TaSnS2 (P63/mmc): calculated and measured properties

Lattice constant a. Calculations give 3.34 Å with GGA-PBE, 3.286 Å with GGA-PBEsol and 3.326 Å with r²SCAN. Experiment gives 3.305 Å (295 K), 3.306 Å (powder X-ray diffraction), 3.28 Å (powder, X-ray diffraction) and 3.298 Å (diffraction).

Electron-phonon coupling. Calculations give 0.51 with PBEsol + spin-orbit coupling. Measurements give 0.66 (by McMillan's formula, McMillan formula from Tc and Debye temperature).